Calculated properties

| Formula | Space group | Case | Theory | Result | experiment |
|---|---|---|---|---|---|
| orthorhombic Fe-Al compound FeAl | Pnma | - | PBEsol | unit-cell parameter a 4.601 angstrom; unit cell dimension b 4.184 angstrom; unit-cell parameter c 5.144 angstrom; density 5.556 g/cm^3; mean nearest-neighbour distance 2.510 angstrom; minimum nearest-neighbour distance for Fe 2.510 angstrom | FeAl (Pm-3m): density = 5.56 g/cm³ |
| tetragonal B₃In₂N₅ | I-4m2 | at 8 GPa | r²SCAN | unit-cell parameter a 2.821 angstrom; unit-cell parameter c 22.17 angstrom; density 6.252 g/cm^3; mean nearest-neighbour distance 1.758 angstrom; shortest In nearest-neighbour distance 2.055 angstrom; maximum first-shell bond length around indium 2.090 angstrom | - |
| monoclinic ScOF | P21/c | +2% biaxial strain in the (001) plane | r²SCAN | unit-cell parameter a 5.287 angstrom; unit cell dimension b 5.262 angstrom; unit-cell parameter c 5.204 angstrom; density 3.738 g/cm^3; mean nearest-neighbour distance 2.114 angstrom; shortest F nearest-neighbour distance 2.156 angstrom | ScOF (P21/c): a = 5.167, b = 5.147, c = 5.248 Å (experimental cell quoted from Mater. Res. Bull. 14, on the paper's own axes) |
| tetragonal Mg-Ti-Rh compound Mg₃TiRh₄ | P4/mmm | +3.6% uniaxial strain along [001] | r²SCAN | unit-cell parameter a 4.291 angstrom; unit-cell parameter c 6.432 angstrom; density 7.465 g/cm^3; mean nearest-neighbour distance 2.664 angstrom; shortest Mg nearest-neighbour distance 2.645 angstrom; maximum first-shell bond length around magnesium 2.718 angstrom | - |
| tetragonal Mn-Co-Ga compound MnCo₂Ga₃ | P4/mmm | at 8 GPa | PBEsol | unit-cell parameter a 2.747 angstrom; unit-cell parameter c 9.066 angstrom; density 9.271 g/cm^3; mean nearest-neighbour distance 2.444 angstrom; shortest Ga nearest-neighbour distance 2.425 angstrom; maximum first-shell bond length around gallium 2.915 angstrom | - |
| hexagonal La-Ga compound LaGa₂ | P6/mmm | -2.4% biaxial strain in the (11-20) plane | PBEsol | unit-cell parameter a 4.232 angstrom; unit-cell parameter c 4.263 angstrom; density 6.867 g/cm^3; mean nearest-neighbour distance 2.699 angstrom; shortest Ga nearest-neighbour distance 2.440 angstrom; maximum first-shell bond length around gallium 2.479 angstrom | unstrained LaGa2 (AlB2 type, P6/mmm): a = 4.32, c = 4.396 Å |
| MgCd3Zn2Se6 | Cm | -1.5% biaxial strain in the (001) plane | r²SCAN | unit-cell parameter a 15.38 angstrom; unit cell dimension b 4.132 angstrom; unit-cell parameter c 10.18 angstrom; density 5.146 g/cm^3; mean nearest-neighbour distance 2.516 angstrom; shortest Mg nearest-neighbour distance 2.537 angstrom | - |
| orthorhombic LiMoOP | Pmma | +2.4% biaxial strain in the (100) plane | r²SCAN | unit-cell parameter a 5.788 angstrom; unit cell dimension b 3.180 angstrom; unit-cell parameter c 6.435 angstrom; density 4.202 g/cm^3; mean nearest-neighbour distance 2.079 angstrom; shortest P nearest-neighbour distance 2.523 angstrom | - |
| wurtzite-stannite CdCu₂Se₄Si | - | - | r²SCAN | unit-cell parameter a 8.025 angstrom; unit cell dimension b 6.808 angstrom; unit-cell parameter c 6.574 angstrom; density 5.395 g/cm^3; mean nearest-neighbour distance 2.370 angstrom | - |
| hcp Ru | - | +0.8% biaxial strain in the (0001) plane | r²SCAN | unit-cell parameter a 2.729 angstrom; unit-cell parameter c 4.250 angstrom; density 12.25 g/cm^3; mean nearest-neighbour distance 2.645 angstrom; shortest Ru nearest-neighbour distance 2.645 angstrom; maximum first-shell bond length around ruthenium 2.729 angstrom | unstrained Ru (hcp, P63/mmc): a = 2.699, c = 4.273 Å; unstrained Ru (hexagonal, P63/mmc): density = 12.41 g/cm³ (293 K) |
| orthorhombic zinc vanadium aluminum oxide ZnVAlO₄ | Imma | spins ferromagnetic | r²SCAN | unit-cell parameter a 5.726 angstrom; unit cell dimension b 5.828 angstrom; unit-cell parameter c 8.440 angstrom; density 4.889 g/cm^3; mean nearest-neighbour distance 1.935 angstrom | - |
| tetragonal Sc-Ir-Zn compound Sc₃IrZn₂ | I4/mmm | +2% biaxial strain in the (001) plane | r²SCAN | unit-cell parameter a 4.741 angstrom; unit-cell parameter c 19.35 angstrom; density 6.994 g/cm^3; mean nearest-neighbour distance 2.835 angstrom; shortest Ir nearest-neighbour distance 2.817 angstrom; maximum first-shell bond length around iridium 2.878 angstrom | - |
| orthorhombic Ti-Ta-Re compound TiTaRe₃ | Fmm2 | -3.6% biaxial strain in the (001) plane | r²SCAN | unit-cell parameter a 3.013 angstrom; unit cell dimension b 4.357 angstrom; unit-cell parameter c 22.61 angstrom; density 17.62 g/cm^3; mean nearest-neighbour distance 2.649 angstrom; shortest Ta nearest-neighbour distance 2.649 angstrom | - |
| rhombohedral Ag₃SSe₃Ta | R3m | - | HSE06 | unit-cell parameter a 8.750 angstrom; unit-cell parameter c 11.09 angstrom; density 5.241 g/cm^3; mean nearest-neighbour distance 2.454 angstrom; shortest Se nearest-neighbour distance 2.454 angstrom; maximum first-shell bond length around selenium 2.665 angstrom | - |
| rhombohedral At₂ClLa | R3m | - | HSE06+D3 | unit-cell parameter a 4.869 angstrom; unit-cell parameter c 23.41 angstrom; density 6.162 g/cm^3; mean nearest-neighbour distance 3.184 angstrom; shortest Cl nearest-neighbour distance 2.811 angstrom; maximum first-shell bond length around chlorine 2.811 angstrom | - |
| tetragonal niobium silicide Nb₃Si₂ | P4/mbm | at 15 GPa | r²SCAN | unit-cell parameter a 6.598 angstrom; unit-cell parameter c 3.413 angstrom; density 7.487 g/cm^3; mean nearest-neighbour distance 2.480 angstrom; shortest Nb nearest-neighbour distance 2.536 angstrom; maximum first-shell bond length around niobium 2.625 angstrom | - |
| orthorhombic Co-Al compound Co₅Al | Amm2 | spins ferromagnetic | PBEsol | unit-cell parameter a 3.993 angstrom; unit cell dimension b 2.553 angstrom; unit-cell parameter c 12.69 angstrom; density 8.257 g/cm^3; mean nearest-neighbour distance 2.428 angstrom | - |
| tetragonal lead cadmium fluoride PbCdF₄ | P4/mmm | at 5 GPa | HSE06 | unit-cell parameter a 3.913 angstrom; unit-cell parameter c 5.694 angstrom; density 7.537 g/cm^3; mean nearest-neighbour distance 2.376 angstrom; shortest F nearest-neighbour distance 2.354 angstrom; maximum first-shell bond length around fluorine 2.767 angstrom | - |
| triclinic C₁₂H₈N₂Te₄ | P-1 | +2% biaxial strain in the (001) plane | r2SCAN+D3(BJ) | unit-cell parameter a 3.531 angstrom; unit cell dimension b 9.551 angstrom; unit-cell parameter c 10.43 angstrom; density 3.333 g/cm^3; mean nearest-neighbour distance 1.344 angstrom; shortest Te nearest-neighbour distance 1.702 angstrom | - |
| monoclinic tantalum platinum selenide TaPt₃Se₈ | C2/m | +1.6% uniaxial strain along [001] | r2SCAN+D3(BJ) | unit-cell parameter a 23.36 angstrom; unit cell dimension b 3.660 angstrom; unit-cell parameter c 6.466 angstrom; density 8.714 g/cm^3; mean nearest-neighbour distance 2.531 angstrom; shortest Ta nearest-neighbour distance 2.581 angstrom | - |
| rhombohedral nickel silver manganese oxide NiAg₂Mn₂O₆ | R3 | at 6 GPa | HSE06 | unit-cell parameter a 4.952 angstrom; unit-cell parameter c 17.14 angstrom; density 6.573 g/cm^3; mean nearest-neighbour distance 2.003 angstrom; shortest O nearest-neighbour distance 1.878 angstrom; maximum first-shell bond length around oxygen 2.038 angstrom | - |
| orthorhombic Mo-W-Co-Ni compound Mo₂WCo₅Ni₄ | Pmm2 | at 6 GPa | r²SCAN | unit-cell parameter a 3.513 angstrom; unit cell dimension b 3.619 angstrom; unit-cell parameter c 10.56 angstrom; density 11.19 g/cm^3; mean nearest-neighbour distance 2.472 angstrom; shortest Ni nearest-neighbour distance 2.472 angstrom | - |
| monoclinic ruthenium germanide RuGe₂ | C2/m | - | r²SCAN | unit-cell parameter a 9.002 angstrom; unit cell dimension b 3.091 angstrom; unit-cell parameter c 7.682 angstrom; density 8.754 g/cm^3; mean nearest-neighbour distance 2.490 angstrom; β angle of the conventional unit cell 119.0 deg | - |
| tin zinc selenide SnZnSe₂ | - | ultrathin sheet | r²SCAN | unit-cell parameter a 3.996 angstrom; mean nearest-neighbour distance 2.554 angstrom; thickness excluding van der Waals radii 4.891 angstrom; shortest Se nearest-neighbour distance 2.370 angstrom; maximum first-shell bond length around selenium 2.737 angstrom | - |